Simulation summary

Crystal	Symmetry	System	measured	Functional	Remark	Result
(110) tetragonal HfIr$_5$Al$_4$ surface	P4/mmm	8.4 Å thick film	-	PET-OMat-S (machine-learned potential)	-	surface formation energy 2.05 J/m²
Ca3TeO6	P21/c	Ag substituting for Ca (6-fold site), 1 in 12	-	AM05	-	calculated largest gap near E$_F$ 2.485 eV; calculated HOMO-LUMO gap 0.135 eV
(110) tetragonal Hf$_2$VPt surface	P4/mmm	6.9 Å thick film	-	PBEsol+DMFT	-	largest long-lived d-shell local moment in the paramagnetic state 2.527 μB; largest unscreened (instantaneous) d-shell local moment 2.931 μB
benitoite-type BaSi$_4$O$_9$	-	Au replacing Si (6-fold site), 1/8 substitution	-	DFT-LDA	doubtful: it includes the strain energy of another functional's geometry	substitution energy 10.65 eV
monoclinic SrAg$_9$Zn$_3$	C2/m	neutral Zn-site vacancy (10-fold site), relative to the pure elements, supercell of 26 atoms	-	DFT (PBEsol)	doubtful: it relaxed to a cell whose proportions differ from the given one's by over 8%	formation enthalpy 1.07 eV
monoclinic BaPbHgO$_2$Br$_2$	Cm	Cu replacing Hg, 1/4 substitution	-	PBEsol+U	-	total spin magnetic moment of the cell 1 μB; largest single-site spin moment (m$_{max}$) 0.613 μB
Mg2Zn3SSe4	Cm	(010) surface, 6.0 Å film	-	hybrid DFT (HSE06)	-	IP 6.49 eV
(110) tetragonal YHfCu$_4$ surface	P4/mmm	9.4 Å thick film	-	DFT (PBEsol)	-	surface formation energy 1.37 J/m²
In3Al4P6As	Cm	neutral In vacancy (site 3 of 3), 42-atom cell	-	DFT (PBEsol)	doubtful	total spin magnetic moment of the cell 0.499 μB; largest single-site spin moment (m$_{max}$) 0.195 μB
trigonal IrCo$_4$Ag$_3$	P3m1	-	-	DFT (r2SCAN)	-	a-axis lattice constant 2.700 angstrom; unit-cell parameter c 17.43 angstrom; ρ$_{calc}$ 11.35 g/cc; mean distance to the closest neighbouring atom 2.539 angstrom; minimum interatomic distance 2.388 angstrom
(010) monoclinic La$_2$ScInO$_6$ surface	P2$_1$/c	5.7 Å thick film	-	DFT-LDA	-	EA 2.37 eV
(100) tetragonal ordered Cs$_{0.5}$Rb$_{0.5}$HCl$_2$ surface	I422	10.7 Å thick film	-	HISS+SOC	-	calculated band gap 6.92 eV
ScNiC$_2$	-	film, in (100) orientation,, ~8 Å thick, outermost Ni replaced by Cu	-	hybrid DFT (HSE06)	-	calculated band gap 0.00 eV
hexagonal Nb$_6$CN$_5$	P-6m2	Sn replacing Nb (site 1 of 3), 1/24 substitution	-	hybrid DFT (HSE06)	-	electronic DOS in a window of about ±0.4 eV centered on the Fermi energy 0.246 states/eV per atom
rhombohedral nickel (Ni)	R-3m	(10-11) slab, 10.5 Å thick film	bulk Ni (Fm-3m): band gap 0 eV (a metal, no gap)	hybrid DFT (HSE06)	-	calculated band gap 0.00 eV
(010) monoclinic Pb$_4$SnSe$_4$Te surface	Cm	6.5 Å thick film	bulk Pb4SnSe4Te (alloy, Fm-3m): band gap 0.14 eV (300 K, handbook value)	hybrid DFT (HSE06)	-	calculated band gap 0.96 eV